Calculated properties

Formula	Symmetry	Case	Functional	Remark	Result	experiment
Ca3Mn2P4	C2/m	-	r2SCAN	-	calculated VBM–CBM gap 0.00 eV	-
2H-WS2	No. 194	-	rev-vdW-DF2	-	V/N 18.0 Å³/atom	volume = 17.68 Å³/atom (diffraction)
tetragonal Ba4ScO4	No. 87	(310) surface plane	PBEsol	-	vacuum work function 2.32 eV	-
cubic TaFeRuIn	No. 216	-	r2SCAN	-	compression modulus 172 GPa	-
CrTi2V2O8	P1	-	r2SCAN+U	-	V/N 10.4 Å³/atom	-
rhombohedral Si13C14P	No. 146	compare: mixture	LDA against the same mixture relaxed again	-	ΔE_LDA vs. competing-phase mixture 26 meV atom⁻¹	-
orthorhombic LiMg2TaN3F	No. 38	-	r2SCAN	-	maximum thickness-extensional electromechanical coupling k_t² 31.4 %; maximum longitudinal piezoelectric strain coefficient 42.7 pC/N; e33,max 4.83 C/m2; largest transverse piezoelectric stress coefficient e31,f of a film clamped in plane 5.53 C/m2; piezoelectric voltage coefficient g33 along the direction of its maximum 87.6 mV m/N; largest ratio of the squared effective piezoelectric coefficient e31,f to the absolute permittivity 62.7 GPa	-
rhombohedral Cr2Rh4Ga7	No. 166	-	r2SCAN	-	D_calc 8.86 g/cm³; formation energy with respect to competing phases 16 meV atom⁻¹; E_coh 4.25 eV/atom; DOS at EF 0.29 per eV per atom	-
tetragonal Pd2CuSn	No. 123	(111) surface plane	r2SCAN	-	vacuum work function 4.64 eV	-
Sr2Ca4SnGeS8	Cm	-	HSE06	-	calculated VBM–CBM gap 1.51 eV	-
monoclinic ThHf2O6	No. 12	-	PBE0	-	V/N 14.5 Å³/atom	-
hexagonal Ga3AsS3	No. 186	(10-10) surface plane	r2SCAN+rVV10	-	surface formation energy 0.67 J/m²	-
triclinic NdAc3Be4O10	No. 1	-	r2SCAN	4f moments left out	total magnetic moment per atom 0.00 μB/atom	-
Tl2MgNiAl10F36	P-1	(010) surface	r2SCAN	-	surface formation energy 0.73 J/m²	-
orthorhombic Rb3CuTiS4	No. 20	-	HSE06	-	calculated VBM–CBM gap 3.03 eV	-
orthorhombic BaCuO2	No. 63	-	r2SCAN+U	-	largest atom-resolved magnetic moment 0.55 Bohr magnetons; saturation magnetic polarisation Js 0.00 T; energy gain of the FM state over the most stable alternative spin configuration -164 meV per magnetic atom	-
triclinic SnBi3Sb6	No. 1	-	r2SCAN+rVV10	-	V/N 32.1 Å³/atom	-
MnFeSi2	P21	-	r2SCAN	-	formation energy -0.29 eV/atom	-
monoclinic BaThV2O6	No. 11	-	r2SCAN+U	-	total magnetic moment per atom 0.00 μB/atom	-
Ag2HgP8	P21/c	-	r2SCAN	-	formation energy -0.02 eV/atom	-
Cd6InSb4I3	R3	-	r2SCAN+rVV10	-	modulus of rigidity 10 GPa; elastic modulus 28 GPa	-
tetragonal Mg5Hg2Ga	No. 140	(111) surface plane	r2SCAN	-	vacuum work function 3.81 eV	-
Sc4MgAg3	Pmmm	-	r2SCAN	-	minimum over directions of the r2SCAN phonon-limited resistivity ρ at 300 K 31.03 μΩ-cm	-
tetragonal NbZn2Ga	No. 131	-	r2SCAN	-	V/N 15.0 Å³/atom	-
cubic MgS2	No. 205	temperature: 300	HSE06	-	maximum directional lattice thermal conductivity κ_lat at T = 300 K (BTE with HSE06 force constants) 10.91 W/(m K); average lattice thermal conductivity without isotope scattering at 300 K from the Boltzmann transport equation using HSE06 11.18 W/(m K); fractional four-phonon scattering rate Γ4/Γ_tot of heat-carrying phonons at 300 K from the HSE06 Boltzmann transport equation (BTE) 7.4 %; phonon MFP at 50% of cumulative κL at 300 K from the HSE06 Boltzmann transport equation 31.8 nm; lattice thermal conductivity along the a axis at 300 K from the Boltzmann transport equation with HSE06 10.91 W/(m K); lattice thermal conductivity along the b axis at 300 K from the Boltzmann transport equation with HSE06 10.91 W/(m K)	-
orthorhombic CaPt3O6	No. 65	temperature: 300, grain: 1000	Boltzmann equation in r2SCAN	-	r2SCAN BTE lattice thermal conductivity at 300 K, averaged over x, y and z 42.59 W/(m K); 300 K lattice thermal conductivity (LTC) in the lowest-κ direction from r2SCAN Boltzmann transport calculations 35.34 W/(m K); max-to-min anisotropy ratio of the phonon thermal conductivity at 300 K from r²SCAN BTE calculations 1.42; mean phonon Γ/ω at 300 K (r2SCAN BTE) 0.59 %; off-diagonal fraction κOD/κL at 300 K (BTE, r2SCAN) 0.38 %; r2SCAN-BTE mean phonon thermal conductivity κph at 300 K with 1000 nm grains 33.29 W/(m K)	-
monoclinic LiVO3	C2/c	-	HSE06	-	calculated direct gap Eg^dir 4.74 eV	band gap = 3.1 eV (powder, 295 K, diffuse reflectance)
La3Ac4Po8	R-3m	-	r2SCAN+rVV10	-	formation energy -1.49 eV/atom	-
Li17Mg5Pd7Ge7Te4	R3m	-	r2SCAN+rVV10	-	V/N 16.8 Å³/atom	-
monoclinic KCaCdAlS4	No. 7	-	r2SCAN	-	εs 8.8	-
Li6Zn2In4Ga8Se12S5	P3m1	gap: HSE06, wavelength: 589, thickness: 500	HSE06 (with r2SCAN's spin-orbit coupling added)	-	calculated band gap including spin-orbit coupling 1.43 eV; calculated offset of the smallest direct gap above the band gap in the presence of spin-orbit interaction 0.00 eV	-
tetragonal Sr2Y3N3H4	No. 139	-	r2SCAN	-	formation energy -1.22 eV/atom	-